According to r²SCAN, La5YO9 (space group P31m) (remark: without LO-TO splitting) has a highest optical phonon frequency at Γ of 524 1/cm. According to GGA-PBEsol, Pb4STe3 (space group C2/m) (remark: without LO-TO splitting) has a highest optical phonon frequency at Γ of 158 1/cm. According to GGA-PBEsol, CaPd2Sn (space group R-3m) (remark: without LO-TO splitting) has a highest optical phonon frequency at Γ of 228 1/cm. According to rVV10, HfPtS3Se (space group Cm) (remark: doubtful: it relaxed to a cell whose proportions differ from the given one's by over 8%; without LO-TO splitting) has a highest optical phonon frequency at Γ of 313 1/cm. At the HISS level, alpha′-Ag3In (space group Pm-3m) (+1.12% shear strain between [001] and [110]) (remark: without LO-TO splitting) shows a highest optical phonon frequency at Γ of 148 1/cm. According to GGA-PBEsol, Cr2Ni (space group Fmmm) (at the lattice parameters of Nb2Ni) (remark: without LO-TO splitting) has a highest optical phonon frequency at Γ of 136 1/cm. According to GGA-PBEsol, rutile-type ZrO2 (space group P4_2/mnm) (remark: without LO-TO splitting) has a highest optical phonon frequency at Γ of 769 1/cm. Experiment gives ZrO2 (monoclinic, P21/c) a highest zone-centre phonon of 757 cm⁻¹ (highest Raman-active mode, Raman spectroscopy). According to r²SCAN, Mg2ZnO3 (space group Cc) (+2.4% biaxial strain in the (001) plane) (remark: without LO-TO splitting) has a highest optical phonon frequency at Γ of 539 1/cm. At the SevenNet-0 (machine-learned potential) level, VPSe (space group Immm) (at the lattice parameters of NbPSe) (remark: without LO-TO splitting) shows a highest optical phonon frequency at Γ of 469 1/cm. At the PET-MAD-S 1.6 (machine-learned potential) level, AgCuCdSnSeS3 (space group P1) (-3% (010) biaxial strain) (remark: without LO-TO splitting) shows a highest optical phonon frequency at Γ of 316 1/cm. At the EAM (force field) level, PtNiCu6 (space group P4/mmm) (remark: without LO-TO splitting) shows a highest optical phonon frequency at Γ of 287 1/cm. According to GGA-PBEsol, SrAu2PdGe (space group Imm2) (remark: without LO-TO splitting) has a highest optical phonon frequency at Γ of 223 1/cm. At the GGA-PBEsol level, HfZrSi (space group Ima2) (remark: without LO-TO splitting) shows a highest optical phonon frequency at Γ of 348 1/cm. At the PET-OMat-S (machine-learned potential) level, Ni5SnSb (space group P4/mmm) (remark: without LO-TO splitting) shows a highest optical phonon frequency at Γ of 250 1/cm. At the PET-OMAD-S+D3(BJ) (machine-learned potential) level, CS2 (space group Cmce) (at a pressure of 1.5 GPa) (remark: doubtful: it relaxed to a cell whose proportions differ from the given one's by over 8%; without LO-TO splitting) shows a highest optical phonon frequency at Γ of 1551 1/cm. In the lab, CS2 (Cmce) at ambient pressure shows a highest zone-centre phonon of 1530 cm⁻¹ (ATR infrared). At the PET-OMat-S (machine-learned potential) level, PbSiGe2 (space group Pmm2) (remark: without LO-TO splitting) shows a highest optical phonon frequency at Γ of 328 1/cm. At the GGA-PBEsol level, RbNaPtH2 (space group R3m) (remark: without LO-TO splitting) shows a highest optical phonon frequency at Γ of 2053 1/cm. According to r²SCAN, LiGaSSe (space group I2_12_12_1) (remark: without LO-TO splitting) has a highest optical phonon frequency at Γ of 361 1/cm. At the HSE06+D3(BJ) level, SiSTe (space group R-3m) (remark: without LO-TO splitting) shows a highest optical phonon frequency at Γ of 449 1/cm. According to GGA-PBEsol, SrCu2P (space group I-4m2) (remark: without LO-TO splitting) has a highest optical phonon frequency at Γ of 338 1/cm. At the BEEF-vdW level, RuPdZnGa (space group Pmmm) (remark: without LO-TO splitting) shows a highest optical phonon frequency at Γ of 238 1/cm. According to GGA-PBEsol, CdScAsSe (space group R3m) (remark: without LO-TO splitting) has a highest optical phonon frequency at Γ of 264 1/cm. At the r²SCAN level, Sc2Si2Se7 (space group C2/m) (remark: without LO-TO splitting) shows a highest optical phonon frequency at Γ of 427 1/cm. At the LDA+SOC level, HgF (space group I4/mmm) (remark: without LO-TO splitting) shows a highest optical phonon frequency at Γ of 357 1/cm.